Benchmark for PrCo2B2 (I4/mmm)

Lattice constant a. Calculations give 3.528 Å with DFT (PBEsol). In the lab it is 3.599 Å (298 K), 3.6 Å (body-centred tetragonal, polycrystal, XRD Rietveld refinement) and 3.599 Å.

Lattice constant c. Calculations give 9.552 Å with DFT (PBEsol). Experiment gives 9.951 Å.

Net moment. Calculations give 0.369 μB/atom with HISS, 0.369 μB/atom with hybrid DFT (HSE06), 0.423 μB/atom with MGGAC, 0.353 μB/atom with PBEsol+SOC, 0.418 μB/atom with PBEsol+U and 0.357 μB/atom with DFT (PBEsol). In the lab it is 0.6 μB (saturation moment per atom) and 0.334 μB (saturation moment per atom).